DFT results

cubic Ag1 Al1 Ni1 Ti1 (space group F-43m, No. 216) / HSE12s / density of electronic states g(E) within roughly 0.2 eV on either side of the Fermi level: 0.412 states/eV per atom / mean carrier speed at the Fermi energy: 3.777 10⁵ m/s / GH: 31.58 GPa / Young's modulus (Voigt–Reuss–Hill average): 87.87 GPa / single-crystal elastic constant C11: 210.3 GPa / single-crystal elastic constant C12: 63.45 GPa
eta-AuSn4 (space group Ccce, No. 68), started as Ccce / r2SCAN / a: 6.492 Å / lattice parameter b: 12.04 Å / lattice parameter c: 6.535 Å / theoretical density: 8.737 g cm⁻³ / mean distance to the closest neighbouring atom: 2.893 Å / shortest distance between gold and a neighbouring atom: 2.893 Å; vs lab value: a = 6.547, b = 11.757, c = 6.496 Å (X-ray diffraction, on the paper's own axes); AuSn4 (Aea2): density 8.931 g/cm³ (297.8 K, specific gravity of alloy at this composition)
rhombohedral Au6 Ba1 Ca3 Cu2 (space group R3m, No. 160) / r²SCAN+rVV10 / density of electronic states g(E) within roughly 0.4 eV on either side of the Fermi level: 0.495 states/eV per atom
rhombohedral Ga1 In4 Sb5 (space group R-3m, No. 166) / MACE-MPA-0 (machine-learned potential) / bulk modulus K: 46 GPa